Computed values

At the RPBE level, Co6GeSi in P4/mmm shows a net spin moment of 0.77 μB per atom.

According to r2SCAN+D3(BJ), Ba2NdSbO6 in R-3 (ε_[0001] = -2.4%, uniaxial) (remark: 4f moments left out) has a net spin moment of 0.00 μB per atom.

According to GGA-PBE, Co2Ni2Ag in R-3m has a net spin moment of 0.91 μB per atom.

At the PBE+D3(BJ) level, ZrVS4 in P-6m2 ((0001)-plane biaxial strain: -0.5%) shows a net spin moment of 0.13 μB per atom.

According to GGA-PBEsol, iron triantimonide skutterudite (shear strain of +3% between the [110] and [001] directions) has a net spin moment of 0.24 μB per atom.

According to GGA-PBEsol, cubic perovskite strontium ferrate(IV) (remark: doubtful: the k-mesh, or the interpolation on it, may be too coarse) has a net spin moment of 0.69 μB per atom. Experimentally, it has a saturation moment per atom of 0.7 μB (in a saturating field, 4 K, pulsed-field magnetization along [111]).

According to PW91, Fe2RuNi in R-3m (lattice fixed to that of Fe2CoNi) has a net spin moment of 0.92 μB per atom.

At the DFT-LDA level, Ti2NbVO8 in C2/m (at 6 gigapascals) shows a net spin moment of 0.16 μB per atom.

At the r2SCAN+rVV10 level, Fe7Co4Ni3 in P4/mmm (at 16 gigapascals) shows a net spin moment of 2.11 μB per atom.

At the GGA-PBE level, monoclinic Cr3Se4 (ε_[010] = +1.6%, uniaxial) shows a net spin moment of 1.43 μB per atom.

According to GGA-PBEsol, FeTaO2Se2 in P2/m has a net spin moment of 0.00 μB per atom.

At the rev-vdW-DF2 level, murashkoite (iron monophosphide) shows a net spin moment of 0.00 μB per atom.